Crystal; Symmetry; Case; experiment; Theory; Remark; Result
AlZnCuPd; F4̄3m; (110) surface plane, 10.6 Å slab; -; r2SCAN+SOC; doubtful: the k-mesh, or the interpolation on it, may be too coarse; mean density of states in a window of roughly ±0.2 eV centred on E_F 0.311 states/eV per atom
Fe₂EuSi₂; I4/mmm; -; -; GGA-PBEsol; doubtful; "mean density of states in a window of roughly ±0.2 eV centred on E_F 1.509 states/eV per atom; spin polarization around the Fermi energy 65.95 %; maximum local spin moment 6.593 μ_B"
Ti2VSi2; P4/mbm; (100) surface, 6.4 Å film; -; DFT-LDA; -; "mean density of states in a window of roughly ±0.2 eV centred on E_F 1.302 states/eV per atom; maximum local spin moment 0.001 μ_B; spin polarization around the Fermi energy -3.23 %"
Sr2Ti2AsSbOF2; I4mm; -; -; GGA-PBEsol; -; "mean density of states in a window of roughly ±0.2 eV centred on E_F 0.424 states/eV per atom; G_Hill 40.79 GPa; isotropic Young's modulus in the Voigt–Reuss–Hill (VRH) scheme 104.2 GPa; elastic modulus C11 155.9 GPa; elastic modulus C12 80.95 GPa; elastic modulus C13 48.21 GPa"
Au₃Ca₂Sr; P4/mmm; (110) surface plane, 5.1 Å slab; -; HSE; doubtful; mean density of states in a window of roughly ±0.2 eV centred on E_F 0.603 states/eV per atom
hcp Ba; P63/mmc; (0001) surface, 7.1 Å film; -; r²SCAN; -; mean density of states in a window of roughly ±0.2 eV centred on E_F 2.066 states/eV per atom
Nb₂Ti; I4/mmm; (110) surface plane, 11.5 Å slab; -; r2SCAN+SOC; -; mean density of states in a window of roughly ±0.2 eV centred on E_F 1.550 states/eV per atom
GaPtCoTi; I4̄m2; (100) surface plane, 5.8 Å slab; -; GGA-PBEsol; -; mean density of states in a window of roughly ±0.2 eV centred on E_F 0.979 states/eV per atom
Ni₄Pd; -; slab model of the (110) surface, film thickness ~8 Å, {210}-oriented with respect to the parent cubic axes; -; DFT-LDA; -; "mean density of states in a window of roughly ±0.2 eV centred on E_F 1.816 states/eV per atom; spin polarization around the Fermi energy -78.86 %; maximum local spin moment 0.774 μ_B"
IrV₂Ti; F4̄3m; (110) surface plane, 4.3 Å slab; -; HSE; -; mean density of states in a window of roughly ±0.2 eV centred on E_F 0.664 states/eV per atom
Pt8Ag; P-31m; (10-10) surface, 8.3 Å film; -; GGA-PBEsol; -; mean density of states in a window of roughly ±0.2 eV centred on E_F 1.723 states/eV per atom
Nb6VPt; I4/mmm; (100) surface, 6.8 Å film; -; HSE; -; mean density of states in a window of roughly ±0.2 eV centred on E_F 0.904 states/eV per atom
WC-type ZrSe; P6̄m2; -; -; GGA-PBEsol; -; mean density of states in a window of roughly ±0.2 eV centred on E_F 0.110 states/eV per atom
Rh3Sn; Pm-3m; (111) surface, 6.8 Å film; -; rev-vdW-DF2; -; mean density of states in a window of roughly ±0.2 eV centred on E_F 1.097 states/eV per atom
CaZn3Ge2; C2/m; (110) surface, 7.8 Å film; -; HSE; -; mean density of states in a window of roughly ±0.2 eV centred on E_F 0.187 states/eV per atom
ScZrCu4Ga2; P-6m2; (11-20) surface, 10.4 Å film; -; r²SCAN; -; mean density of states in a window of roughly ±0.2 eV centred on E_F 0.612 states/eV per atom
RbFeS2; C2/c; -; ordered moment = 1.8 μB (powder, for Fe, neutron diffraction); r²SCAN; -; "mean density of states in a window of roughly ±0.2 eV centred on E_F 0.394 states/eV per atom; spin polarization around the Fermi energy 94.53 %; maximum local spin moment 2.493 μ_B"
AlCoGe; P4/nmm; (100) surface plane, 7.8 Å slab; -; optB86b-vdW; -; "mean density of states in a window of roughly ±0.2 eV centred on E_F 0.658 states/eV per atom; maximum local spin moment 0.000 μ_B"
Cu7GaSi2; I4/mmm; (100) surface, 5.9 Å film; -; BEEF-vdW; -; mean density of states in a window of roughly ±0.2 eV centred on E_F 0.313 states/eV per atom
Sn₂NbHfS₈; Pm; 2D slab, thickness of 2 layers; -; r2SCAN+D3(BJ); -; mean density of states in a window of roughly ±0.2 eV centred on E_F 0.352 states/eV per atom
TiSnSe2Te2; P2/m; sheet, 2 layers; -; HSE06+D3(BJ); doubtful: the k-mesh, or the interpolation on it, may be too coarse; mean density of states in a window of roughly ±0.2 eV centred on E_F 0.189 states/eV per atom
CuPd₃Pt₂; P4/mmm; -; -; HSEsol; -; mean density of states in a window of roughly ±0.2 eV centred on E_F 0.895 states/eV per atom
Sn₃Ni₂IrLa₃; P6̄2m; -; -; TM; -; mean density of states in a window of roughly ±0.2 eV centred on E_F 0.460 states/eV per atom
BiCuCa; F4̄3m; (110) surface plane, 11.6 Å slab; -; optB88-vdW; -; mean density of states in a window of roughly ±0.2 eV centred on E_F 0.097 states/eV per atom
CuNiLaSi₂; -; slab model of the (100) surface, approximately 8 Å thick, indexed in the ordered unit cell, with Ag on the outermost Cu sites; -; SOGGA; -; mean density of states in a window of roughly ±0.2 eV centred on E_F 0.585 states/eV per atom
InRh₂Pu₂; P4/mbm; (100) surface plane, 11.1 Å slab; -; GGA-PBEsol; -; "mean density of states in a window of roughly ±0.2 eV centred on E_F 2.991 states/eV per atom; spin polarization around the Fermi energy 79.77 %; maximum local spin moment 4.859 μ_B"
AgRh₂Si; P4/mmm; (110) surface plane, 4.0 Å slab; -; GGA-PBEsol; -; mean density of states in a window of roughly ±0.2 eV centred on E_F 0.960 states/eV per atom
Ni₄PdCo₂; R3̄m; (112̄0) surface plane, 6.3 Å slab; -; r2SCAN+rVV10; -; "mean density of states in a window of roughly ±0.2 eV centred on E_F 0.972 states/eV per atom; spin polarization around the Fermi energy -70.21 %; maximum local spin moment 2.172 μ_B"
HP-SnPdLa; -; (101̄0) surface plane, 6.6 Å slab; -; HSE; doubtful; mean density of states in a window of roughly ±0.2 eV centred on E_F 0.558 states/eV per atom
In₅AgMg₄; P4/mmm; (110) surface plane, 9.1 Å slab; -; DFT-LDA; doubtful; mean density of states in a window of roughly ±0.2 eV centred on E_F 0.523 states/eV per atom
PdHf₂Si₂; Immm; (100) surface plane, 7.6 Å slab; -; MS0; -; mean density of states in a window of roughly ±0.2 eV centred on E_F 0.756 states/eV per atom
Al₃V₂; P4₁32; (001) surface plane, 8.3 Å slab; -; DFT-LDA; -; mean density of states in a window of roughly ±0.2 eV centred on E_F 0.942 states/eV per atom